Q: What does r2SCAN give for Zr₅Pt₃ in P6₃/mcm?
A: The computed band gap Eg is 0.00 eV.
In the lab, it shows a band gap of 0 eV (a metal, no gap).

Q: What does HSE06 give for PbTi₃O₇ in R-3m?
A: The computed band gap Eg is 3.24 eV.

Task: estimate the HSE06 result for Mg₂SiO₄ (magnesium orthosilicate) in R-3.
Answer: computed band gap Eg 6.07 eV
Experimentally, Mg2SiO4 (forsterite, Pnma) has a band gap of 8.4 eV (single crystal).

Q: What does HSE06 give for hexagonal YGaO₃ in P6₃cm?
A: The computed band gap Eg is 4.74 eV.

Task: estimate the HSE06 result for CsRbCdSiSe₄ in C2/c.
Answer: computed band gap Eg 2.59 eV

Q: What does HSE06 give for Cu₃HgZn₂GaSiTe₈ in P-4?
A: The computed band gap Eg is 0.95 eV.

Task: estimate the HSE06 result for V2WO6 in P42/mnm.
Answer: computed band gap Eg 2.12 eV

Task: estimate the HSE06 result for GdLuO₂(O₂) in Cm.
Answer: computed band gap Eg 5.72 eV